First-principles data

## CoGeF6 in R-3
r2SCAN meta-GGA results
maximum atomic magnetic moment μ_max: 2.64 μ_B
net magnetization: 0.00 T
energy of the lowest non-ferromagnetic order relative to the ferromagnetic state: -2 meV per magnetic atom

## BiFe3O12Te3 in R3c
r2SCAN+U results
bulk elastic modulus: 35 GPa

## HClO (hypochlorous acid) in Cc
r2SCAN+D4 results
calculated electronic band gap: 3.00 eV

## AsHLaRu in P4/nmm
r2SCAN meta-GGA results
average volume per atom: 17.1 Å^3/atom

## Li2CO3 (dilithium carbonate) in C2221
r2SCAN meta-GGA results
density: 2.09 g/cm^3
formation energy with respect to competing phases: 17 meV per atom
cohesive energy (E_coh): 5.22 eV atom⁻¹
experiment: Li2CO3 (C2/c): density 2.11 g/cm³ (273 K)

## Al3SbSe4 in Pnma
r2SCAN+rVV10 results
density: 4.17 g/cm^3
formation energy with respect to competing phases: 27 meV per atom
cohesive energy (E_coh): 3.93 eV atom⁻¹

## BiScSe3 in P21/m, NSP calculation
r2SCAN+rVV10 results
density: 6.08 g/cm^3
cohesive energy (E_coh): 4.14 eV atom⁻¹

## B4Co2LaNi2 in P-4
DFT (PBE) results
magnetic moment: 0.00 Bohr magnetons per atom

## BaNa2Sn in P63mc
HSE06 hybrid DFT results
calculated electronic band gap: 0.53 eV

## NiO3V in C2
r2SCAN+U results
magnetic moment: 0.60 Bohr magnetons per atom

## CrS2Tl in R-3m
r2SCAN+rVV10 results
average volume per atom: 20.4 Å^3/atom
experiment: CrS2Tl (R3m): volume 19.80 Å³/atom (diffraction)

## Ga2Li15Sr2 in R-3m
DFT (PBEsol) results
magnetic moment: 0.00 Bohr magnetons per atom

## KRh2GeP in Pnma
r2SCAN+rVV10 results
magnetic moment: 0.00 Bohr magnetons per atom

## As2Li4Sr in R-3m
DD-r2SCANH with spin-orbit coupling results
smallest vertical gap relative to the band gap E_g, both from DD-r2SCANH: 0.71 eV

## Fe2AlB2 in P4/mbm
r2SCAN meta-GGA results
density: 6.05 g/cm^3
formation energy with respect to competing phases: 18 meV per atom
cohesive energy (E_coh): 5.36 eV atom⁻¹
density of states at the Fermi energy: 0.10 per eV per atom

## F7In4Sc in F-43m
r2SCAN+U results
formation energy per atom: -2.50 eV atom⁻¹

## AlCoRhTa in F-43m
r2SCAN meta-GGA results
formation energy per atom: -0.65 eV atom⁻¹

## Cr4CuNiS8 in F-43m
r2SCAN meta-GGA results
magnetic moment: 0.65 Bohr magnetons per atom

## Li6Mo2O9 in R-3m
r2SCAN meta-GGA results
density: 2.78 g/cm^3
formation energy with respect to competing phases: 87 meV per atom
cohesive energy (E_coh): 4.94 eV atom⁻¹

## Sr2MgReO6 in I4/m
r2SCAN meta-GGA results
density: 6.53 g/cm^3
formation energy with respect to competing phases: -31 meV per atom
cohesive energy (E_coh): 5.71 eV atom⁻¹
density of states at the Fermi energy: 0.36 per eV per atom

## Ba5Bi2O9Cl2 in R-3m
r2SCAN meta-GGA results
O-p weight at the VB edge: 96 %

## HRbSc2Te2 in P4/mmm
r2SCAN+rVV10 results
remark: the magnetic order is undecided
magnetic moment: 0.27 Bohr magnetons per atom

## La3Ni in Pnma
r2SCAN meta-GGA results
maximum atomic magnetic moment μ_max: 0.04 μ_B
net magnetization: 0.04 T
magnitude of the spin polarization at the Fermi level: 12 %
energy of the lowest non-ferromagnetic order relative to the ferromagnetic state: 0.0 meV per magnetic atom

## Ca2LiOs3 in R-3m
r2SCAN meta-GGA results
density: 10.11 g/cm^3
formation energy with respect to competing phases: 24 meV per atom
cohesive energy (E_coh): 5.00 eV atom⁻¹
density of states at the Fermi energy: 0.36 per eV per atom

## CsF3OV in P4bm
r2SCAN meta-GGA results
density: 4.36 g/cm^3
formation energy with respect to competing phases: 34 meV per atom
cohesive energy (E_coh): 4.87 eV atom⁻¹

## Ga2La5Ni in Fmmm
r2SCAN meta-GGA results
magnetic moment: 0.13 Bohr magnetons per atom

## CaSSeSr in P4mm
vdW-DF-cx results
average volume per atom: 26.3 Å^3/atom

## NaLuSi2O6 in C2/c
DFT (PBE) results
calculated electronic band gap: 4.69 eV

## Br2H2Pb3S3 in Cm
r2SCAN+rVV10 results
density: 5.64 g/cm^3
formation energy with respect to competing phases: 35 meV per atom
cohesive energy (E_coh): 3.22 eV atom⁻¹

## In2SiBr6 in Fm-3m
optB86b-vdW results
formation energy per atom: -0.67 eV atom⁻¹

## Ni(OH)3·H2O in Pc
r2SCAN+U+rVV10 results
density: 3.29 g/cm^3
formation energy with respect to competing phases: 58 meV per atom

## ScMg2NiAl2 in Cmcm
DFT (PBE) results
average volume per atom: 18.3 Å^3/atom